Q: What does r2SCAN meta-GGA give for the Ti-Co-Au compound Ti3Co2Au3 (space group P4/mmm)?
A: The bulk elastic modulus is 151 GPa.

Task: estimate the r2SCAN meta-GGA result for the (10-10) surface plane of Sc-Hf-Ga compound Sc3Hf2Ga3 (space group P63/mcm).
Answer: adsorption energy of intact CH4 (r²SCAN) -0.25 eV

Q: What does r2SCAN meta-GGA give for europium titanate (space group Pm-3m)?
A: The modulus of elasticity in shear is 114 GPa and the elastic modulus (E) is 287 GPa.
Experimentally, it has a Young's modulus of 280 GPa (from the resonant ultrasound elastic moduli of Li et al.).

Task: estimate the HSE06 hybrid DFT result for LiOH·H2O (space group C2221).
Answer: theoretical minimum vertical gap between the valence and conduction bands 6.77 eV

Task: estimate the r2SCAN meta-GGA result for the (210) surface plane of Co-Ru-Ga compound CoRuGa2 (space group Fm-3m).
Answer: surface energy σ 1.99 J/m²

Task: estimate the DFT (PBEsol) result for Ca3LiMg3S7SeY (space group R3m).
Answer: net magnetization 0.00 μB per atom

Task: estimate the r2SCAN meta-GGA result for GeMo7Se39Ta13 (space group Pm).
Answer: volumetric mass density 7.51 g/cm^3, energy relative to the most stable decomposition products 27 meV/atom and E_coh per atom 4.92 eV per atom

Q: What does r2SCAN meta-GGA give for the (100) surface plane of BiCuBr4 (bismuth copper bromide) (space group I41/a)?
A: The surface energy σ is 0.13 J/m².

Task: estimate the r2SCAN meta-GGA result for the (331) surface plane of Co2MnGe (cobalt manganese germanide) (space group Fm-3m).
Answer: work function φ 4.28 eV

Task: estimate the r2SCAN+rVV10 result for MnRb2S2Se2Sn (space group P-421m).
Answer: net magnetization 0.00 μB per atom

Q: What does derived from HSE06, and from the study of self-trapping (r2SCAN, with the carrier's self-interaction removed), with any spin-orbit correction give for K2CaHgF6 (space group R3)?
A: The theoretical Eg (incl. any SOC shift) − small electron polaron level depth is 1.75 eV.

Task: estimate the r2SCAN meta-GGA result for the (011) surface plane of Rh7CuGe8 (rhodium copper germanide) (space group Pm) (remark: on the first side of (011), next to Rh).
Answer: Ea(H2* dissociation, r2SCAN) 0.06 eV and TS energy for H2 bond scission calculated with the r2SCAN meta-GGA -0.06 eV

Task: estimate the DFT (PBEsol) result for B1 hafnium carbide.
Answer: modulus of elasticity in shear 191 GPa and elastic modulus (E) 456 GPa
In the lab, it shows a shear modulus of 193 GPa (polycrystal, 298 K, C/Hf 0.967, adjusted to zero porosity) and a Young's modulus of 421 GPa (298 K).

Task: estimate the r2SCAN meta-GGA result for the (0001) surface plane of Hf5GaGe3 (hafnium gallium germanide) (space group P63/mcm).
Answer: work function φ 3.95 eV

Task: estimate the r2SCAN meta-GGA result for LuHf2Ta4N8 (lutetium hafnium tantalum nitride) (space group P2/m).
Answer: modulus of elasticity in shear 180 GPa and elastic modulus (E) 441 GPa

Q: What does r2SCAN+U give for NiMn4O5 (nickel manganese oxide) (space group I4/m)?
A: The volumetric mass density is 5.63 g/cm^3 and the energy relative to the most stable decomposition products is 23 meV/atom.

Q: What does HSE06 hybrid DFT give for RaHfS3 (space group P63/mmc)?
A: The theoretical minimum vertical gap between the valence and conduction bands is 0.98 eV.

Task: estimate the r2SCAN+rVV10 result for HfWMoC2N2H2 (space group P3m1).
Answer: formation energy from the elements -0.57 eV per atom

Q: What does r2SCANh give for Cu16Ge7PbS32SiZn7 (space group P1)?
A: The net magnetization is 0.00 μB per atom.

Q: What does r2SCAN meta-GGA give for the Sc-Rh-Sn compound Sc4Rh3Sn (space group R-3m)?
A: The formation energy from the elements is -0.90 eV per atom.

Task: estimate the r2SCAN meta-GGA result for ScHf3Co2 (space group Fd-3m).
Answer: modulus of elasticity in shear 40 GPa and elastic modulus (E) 107 GPa

Task: estimate the DFT (PBEsol) result for Fe2GaTe (iron gallium telluride) (space group P63/mmc).
Answer: formation energy from the elements -0.06 eV per atom

Task: estimate the r2SCAN meta-GGA result for F2Fe5Mn2O (space group P2/m).
Answer: formation energy from the elements -0.95 eV per atom

Q: What does the study of adsorption in HSE06+D4 (starting from r2SCAN's structures) give for the (102) surface plane of Al2As4GeZn (space group I-42m) (slab: large)?
A: The adsorption energy of hydrogen from HSE06 with the D4 dispersion correction is -0.05 eV.

Task: estimate the RPBE result for the (100) surface plane of IrSn2Ge (iridium tin germanide) (space group Cmce) (slab: large).
Answer: E_ads of CH3 (RPBE) 0.89 eV

Task: estimate the r2SCAN meta-GGA result for Lu5Ge3 (lutetium germanide) (space group P63/mcm).
Answer: formation energy from the elements -0.87 eV per atom
When it is measured, the formation enthalpy is -0.9649 eV/atom (298.15 K).

Task: estimate the r2SCAN meta-GGA result for LiTbSe2 (lithium terbium selenide) (space group R-3m) (remark: 4f levels left out).
Answer: theoretical minimum vertical gap between the valence and conduction bands 3.03 eV

Task: estimate the r2SCAN meta-GGA result for the (10-14) surface plane of magnesium silicon nitride (space group R-3m).
Answer: E_vac − E_VBM 4.79 eV

Q: What does r2SCAN+rVV10 give for As2Mg7Te6Zn2 (space group P-4m2)?
A: The volume is 29.3 Å³ per atom.

Task: estimate the r2SCAN meta-GGA result for ordered Mg0.25Cd0.75Te (space group Pmn21).
Answer: net magnetization 0.00 μB per atom

Task: estimate the r2SCAN+rVV10 result for Rb2LiVSe4 (rubidium lithium vanadium selenide) (space group Fddd).
Answer: volumetric mass density 3.75 g/cm^3, energy relative to the most stable decomposition products -16 meV/atom and E_coh per atom 3.61 eV per atom

Q: What does r2SCAN meta-GGA give for Pd2AlO6 (space group P2/m)?
A: The modulus of elasticity in shear is 101 GPa and the elastic modulus (E) is 261 GPa.